According to AM05, Bi1 Pt1 Se1 (space group No. 198) has a V/N of 22.8 Å³/atom.
At the PET-OMat-S (machine-learned potential) level, Co6 Ta1 Ti1 (space group No. 187) shows a G_Hill of 89.71 GPa, a Young's modulus (Voigt–Reuss–Hill average) of 235.2 GPa, an elastic stiffness coefficient c11 of 342.0 GPa, an elastic stiffness coefficient c12 of 164.6 GPa, an elastic stiffness coefficient c13 of 124.1 GPa and an elastic stiffness coefficient c33 of 356.4 GPa.
At the MS2 level, Pt2 Sc1 Sn1 (space group No. 225) shows an electronic DOS in a window of about ±0.2 eV centered on the Fermi energy of 0.487 states/eV per atom and an average electron speed at the Fermi level of 6.676 10⁵ m/s.
At the PET-OMat-S+D3(BJ) (machine-learned potential) level, rock-salt barium sulphide shows an average lattice thermal conductivity at 300 K of 7.287 W/m·K and an orientation-averaged phonon thermal conductivity at 300 K for isotopically pure material of 7.333 W/m·K.
At the GGA-PBEsol level, Al2 Li1 Ru1 (space group No. 225) (cell parameters taken from LiRuGa2) shows an average nearest-neighbour interatomic distance of 2.591 Å and a ⟨d⟩ from the Al site to its 8 NNs of 2.591 Å.
According to r²SCAN, hcp cadmium metal (space group No. 194) (remark: doubtful: it relaxed to a cell whose proportions differ from the given one's by over 8%) has an elastic stiffness coefficient c13 of 36.87 GPa, an elastic stiffness coefficient c33 of 41.56 GPa, an elastic stiffness coefficient c44 of 13.36 GPa, a polarization-averaged intraband plasma energy of 7.910 eV, an ab-plane unscreened plasma frequency of 7.742 eV and a bare c-axis plasma frequency ω_p,c of 8.237 eV. When Cd (P63/mmc) is measured, the C13 is 39.9 GPa (hcp, single crystal, 300 K, adiabatic), the C33 is 51.3 GPa (hexagonal, single crystal, 293 K, ultrasonic) and the C44 is 18.5 GPa (hexagonal, single crystal, 293 K, isothermal).
According to DFT-LDA, Al2 N1 P1 (space group No. 160) ((0001) in-plane biaxial strain of -1.6%) has a V/N of 14.3 Å³/atom.
According to GGA-PBEsol, Au (gold) (space group No. 139) (remark: doubtful: the k-mesh, or the interpolation on it, may be too coarse) has an average nearest-neighbour interatomic distance of 2.875 Å, a lattice constant a of 2.909 Å and a lattice parameter c of 4.018 Å.
According to GGA-PBEsol, Ga1 N4 Y3 (space group No. 115) (remark: without LO-TO splitting) has an ω_max(Γ) of 602 cm⁻¹.
According to GGA-PBEsol, Mg1 Pb1 S2 (space group No. 123) (remark: doubtful: the cell and its end members may not have kept one structure) has an enthalpy of mixing ΔH_mix from the Fm-3m end members PbS and MgS of 165.1 meV/atom.
At the GGA-PBEsol level, zinc-blende mercuric telluride shows a V/N of 34.6 Å³/atom. Experiment gives it a volume of 33.70 Å³/atom (diffraction).
At the GGA-PBEsol level, RuAlN2 (space group P-4m2) (remark: doubtful) shows an E_f of -0.32 eV per atom.
According to GGA-PBEsol, Hf1 N2 Ta1 (space group No. 187) (remark: without LO-TO splitting) has an ω_max(Γ) of 660 cm⁻¹.
According to GW (G0W0 from PBE), Al2 In1 N3 (space group No. 156) has a theoretical energy band gap of 2.26 eV.
At the AM05 level, ScY2GaN4 (space group R-3m) (remark: doubtful: it includes the strain energy of another functional's geometry) shows an E_f of -1.56 eV per atom.
At the DFT-LDA level, Pt1 Si1 (space group No. 51) (remark: doubtful) shows an average electron speed at the Fermi level of 6.520 10⁵ m/s.
At the GGA-PBEsol level, YNi2B2C (yttrium nickel borocarbide) (space group No. 139) ((001) in-plane biaxial strain of -3%) shows a phonon-limited in-plane resistivity ρ_ab at 300 K of 32.10 micro-ohm cm, a ρ_c (phonon-limited, 300 K) of 30.22 micro-ohm cm and an electronic MFP λ_e (T = 300 K) of 3.946 nm. Experimentally, unstrained YNi2B2C (I4/mmm) has a resistivity of 50 μΩ cm (polycrystal, 300 K, four-probe).
According to GGA-PBEsol, TaP (tantalum phosphide) (space group No. 187) has a density ρ of 11.37 g/cm³, an average nearest-neighbour interatomic distance of 2.518 Å, a lattice constant a of 3.283 Å, a lattice parameter c of 3.316 Å and a ⟨d⟩ from the P site to its 6 NNs of 2.518 Å. In experiments on TaP (NbAs type, I41md), the density is 10.9 g/cm³.
According to GFN1-xTB (tight binding), In2GaN3 (space group P-3m1) (+3% biaxial strain in the (0001) plane) has a lowest optical phonon frequency at Γ (imaginary shown as negative) of 73.02 cm⁻¹.
According to GGA-PBEsol, C2 K2 Pd1 (space group No. 164) (under uniaxial strain of +1.5% in the [0001] direction) has a V/N of 23.7 Å³/atom.
According to PET-MAD-S 1.6 (machine-learned potential), C1 S1 V1 W1 (space group No. 160) has a G_Hill of 70.05 GPa, a Young's modulus (Voigt–Reuss–Hill average) of 185.5 GPa, an elastic stiffness coefficient c11 of 240.0 GPa, an elastic stiffness coefficient c12 of 105.8 GPa, an elastic stiffness coefficient c13 of 151.7 GPa and an elastic stiffness coefficient c33 of 325.0 GPa.
According to GGA-PBEsol, La1 Ru1 Si1 (space group No. 129) has a phonon-limited in-plane resistivity ρ_ab at 300 K of 50.14 micro-ohm cm, a ρ_c (phonon-limited, 300 K) of 35.56 micro-ohm cm, an electron-phonon coupling strength λ of 0.441 and an electronic MFP λ_e (T = 300 K) of 3.671 nm.
According to MACE-MPA-0 (machine-learned potential), Ag1 Al3 (space group No. 139) has a V/N of 16.9 Å³/atom.
According to r²SCAN, Nb1 W1 (space group No. 221) has an electron-phonon coupling strength λ of 0.278 and an electronic MFP λ_e (T = 300 K) of 15.59 nm.